Calculated properties

## TlAuNP in R3m, rhombohedral, at 3 gigapascals
DFT (PBE) results
density of states at the Fermi energy: 0.629 states/eV per atom
average Fermi velocity: 5.258 10⁵ m/s

## face-centered cubic iridium
DFT-LDA results
density of states at the Fermi energy: 0.890 states/eV per atom
average Fermi velocity: 8.256 10⁵ m/s
Hill shear modulus: 251.9 GPa
isotropic Young's modulus in the Voigt–Reuss–Hill (VRH) scheme: 626.4 GPa
elastic stiffness c11: 674.0 GPa
elastic stiffness c12: 273.1 GPa
experimental value: shear modulus = 220.41 GPa (298 K, average of experimental values), Young's modulus = 528 GPa (fcc, 293 K), C11 = 580 GPa (fcc, 298 K), C12 = 242 GPa (single crystal, 300 K)

## BaSrNb2O6 in P4/mmm, tetragonal
DFT (PBE) results
density of states at the Fermi energy: 0.266 states/eV per atom

## WMn in Cmmm, orthorhombic
WC results
density of states at the Fermi energy: 0.815 states/eV per atom
average Fermi velocity: 4.556 10⁵ m/s
spin polarization around the Fermi energy: 39.44 %
maximum atom-resolved spin moment: 1.571 μ_B

## ordered TiSi0.5Ge0.5 in Pmmm, orthorhombic, at 10 gigapascals
DFT-LDA results
remark: doubtful
density of states at the Fermi energy: 0.495 states/eV per atom

## SrAg5 in P6/mmm, hexagonal
DFT (PBE) results
remark: doubtful
density of states at the Fermi energy: 0.406 states/eV per atom

## BaCaNb2O6 in P4/mmm, tetragonal
DFT (PBE) results
density of states at the Fermi energy: 0.270 states/eV per atom

## VNiAg in Imm2, orthorhombic
DFT (PBE) results
density of states at the Fermi energy: 0.805 states/eV per atom
average Fermi velocity: 2.876 10⁵ m/s

## Nb3CrN4 in Imm2, orthorhombic, at 12 gigapascals
DFT (r2SCAN) results
density of states at the Fermi energy: 0.328 states/eV per atom

## Pb2HfNbO6 in P4/mmm, tetragonal
DFT (r2SCAN) results
density of states at the Fermi energy: 0.429 states/eV per atom

## EuZrC4 in C2/m
DFT (PBEsol) results
density of states at the Fermi energy: 0.365 states/eV per atom
spin polarization around the Fermi energy: 41.34 %
maximum atom-resolved spin moment: 6.361 μ_B

## Sn2Pb3Ge5 in R3m, rhombohedral
DFT (r2SCAN) results
density of states at the Fermi energy: 0.078 states/eV per atom

## ZrMnCoAl in F-43m
PW91 results
density of states at the Fermi energy: 1.302 states/eV per atom
average Fermi velocity: 1.408 10⁵ m/s
spin polarization around the Fermi energy: -92.65 %
maximum atom-resolved spin moment: 0.917 μ_B

## RhAl in P-6m2, on the lattice of RhCo
DFT (PBEsol) results
density of states at the Fermi energy: 0.570 states/eV per atom
average Fermi velocity: 6.236 10⁵ m/s

## ScBiFe2O6 in R3, rhombohedral
DFT (PBEsol) results
density of states at the Fermi energy: 0.578 states/eV per atom
spin polarization around the Fermi energy: -100 %
maximum atom-resolved spin moment: 3.561 μ_B

## BaAg2As2 in I4/mmm, tetragonal
DFT (PBE) results
density of states at the Fermi energy: 0.437 states/eV per atom

## Hg3S2Se in P-3m1, trigonal
DFT (PBEsol) results
remark: doubtful
density of states at the Fermi energy: 0.450 states/eV per atom

## Ti3Zn in Pm-3m, cubic
DFT (r2SCAN) results
density of states at the Fermi energy: 1.068 states/eV per atom
average Fermi velocity: 1.959 10⁵ m/s

## CdGeS2 in I4/mcm, tetragonal
DFT-LDA results
density of states at the Fermi energy: 0.352 states/eV per atom

## germanium antimonide in P63/mmc, hexagonal
PW91 results
density of states at the Fermi energy: 0.434 states/eV per atom
average Fermi velocity: 8.544 10⁵ m/s

## Mg2BiVN4 in I-4m2, tetragonal, in the unit cell of Mg2BiNbN4
DFT (PBE) results
density of states at the Fermi energy: 0.328 states/eV per atom

## BaSnO2Se in P4/mmm, tetragonal
r2SCAN+D3(BJ) results
density of states at the Fermi energy: 0.117 states/eV per atom

## Al2PBi in R-3m, rhombohedral
DFT (PBE) results
density of states at the Fermi energy: 0.407 states/eV per atom
average Fermi velocity: 9.875 10⁵ m/s

## Y2MnCoPb2 in P-4m2, tetragonal
DFT (r2SCAN) results
density of states at the Fermi energy: 0.495 states/eV per atom
spin polarization around the Fermi energy: -47.92 %
maximum atom-resolved spin moment: 4.023 μ_B

## CoSb6Te2 in P-62m, hexagonal, at 1 gigapascals
DFT-LDA results
density of states at the Fermi energy: 0.631 states/eV per atom

## PbIn9 in C2
DFT (PBEsol) results
density of states at the Fermi energy: 0.432 states/eV per atom

## SnReS3Se in P3m1, at 0.5 GPa
DFT-LDA results
density of states at the Fermi energy: 0.410 states/eV per atom
spin polarization around the Fermi energy: 80.91 %
maximum atom-resolved spin moment: 0.832 μ_B

## InHfZr3AlN2 in P3m1, trigonal
DFT (PBEsol) results
density of states at the Fermi energy: 0.369 states/eV per atom

## Mg2LiPd3In2 in P-4m2, tetragonal
optB88-vdW results
density of states at the Fermi energy: 0.334 states/eV per atom

## VNbN2 in P-6m2, +3% biaxial strain in the (11-20) plane, other dimensions held
DFT (PBE) results
density of states at the Fermi energy: 0.315 states/eV per atom
average Fermi velocity: 2.826 10⁵ m/s
strain-induced change in total energy: 38.36 meV per atom
average of the two in-plane principal stresses (tension taken as positive): 19.89 GPa

## LaYPt4Pb4 in P4mm
DFT (r2SCAN) results
remark: doubtful
density of states at the Fermi energy: 0.540 states/eV per atom

## cubic titanium monocarbide
WC results
density of states at the Fermi energy: 0.156 states/eV per atom
average Fermi velocity: 5.593 10⁵ m/s